r2SCAN predicts that hexagonal niobium monophosphide (NbP) (P6₃/mmc, #194) has a bulk modulus of 179 GPa. When NbP (I41md) is measured, the bulk modulus is 207 GPa (synchrotron XRD in a diamond anvil cell).